{"formula": "Ruddlesden-Popper Ba2RuO4", "xc": "PBEsol+SOC", "mean density of states in a window of roughly ±0.2 eV centred on EF [states/eV per atom]": 0.551}
{"formula": "CsLiSnBr2Cl4", "sg": "C2", "xc": "HSE06 hybrid DFT", "average bond length from Cl to its 2 closest atoms [angstrom]": 2.504, "average bond length from Br to its 2 closest atoms [angstrom]": 2.737}
{"formula": "KNaLiVSe4", "sg": "I-4", "xc": "WC", "formation enthalpy [eV atom⁻¹]": -0.99}
{"formula": "Mn5S4Se", "sg": "Cm", "case": "on the lattice of Cd5S4Se", "xc": "SevenNet-0 (machine-learned potential)", "remark": "without LO-TO splitting", "highest phonon wavenumber at q = 0 (without LO–TO splitting) [cm^-1]": 240}
{"formula": "VIr5", "sg": "P4/mmm", "xc": "HSE06 hybrid DFT", "calculated band gap [eV]": 0.00}
{"formula": "Cu4SnGeS6", "sg": "Cm", "xc": "DFT (PBEsol)", "lowest optical phonon frequency at Γ (imaginary shown as negative) [cm^-1]": 59.30}
{"formula": "alpha-SnS", "sg": "Pnma", "xc": "HSEsol", "calculated lowest direct band-gap energy E_dir [eV]": 1.638, "lab value": "smallest direct gap 1.3 eV (orthorhombic, approximate)"}
{"formula": "TaAl4", "sg": "R-3m", "xc": "MS1", "average volume per atom [A^3/atom]": 16.7}
{"formula": "CoZn3Te4", "sg": "P-42m", "xc": "DFT-LDA", "remark": "doubtful: the gap is so narrow that the bands may be crossed or inverted", "calculated band gap [eV]": 0.08}
{"formula": "LiAuH2", "sg": "R-3m", "case": "-3% uniaxial strain along [0001]", "xc": "PET-MAD-S 1.6 (machine-learned potential)", "average volume per atom [A^3/atom]": 10.5}
{"formula": "GeSi3", "sg": "I-42d", "xc": "Tersoff (force field)", "remark": "without LO-TO splitting", "highest phonon wavenumber at q = 0 (without LO–TO splitting) [cm^-1]": 526, "lab value": "Si0.75Ge0.25 (diamond-type random alloy, Fd-3m): highest zone-centre phonon 502 cm⁻¹ (film, 300 K, Raman scattering)"}
{"formula": "MgCdInBi", "sg": "Pmmm", "xc": "DFT (PBEsol)", "lowest optical phonon frequency at Γ (imaginary shown as negative) [cm^-1]": 12.31}